{"compound": "BaYb2NiO5", "space_group": "Immm", "method": "r2SCAN+U", "V/N [Å3/atom]": 13.3, "observed": "volume = 13.11 Å³/atom (diffraction)"}
{"compound": "Ta2Mn2La3O12", "space_group": "P1", "method": "GGA-PBE", "magnetization M [Bohr magnetons per atom]": 0.01}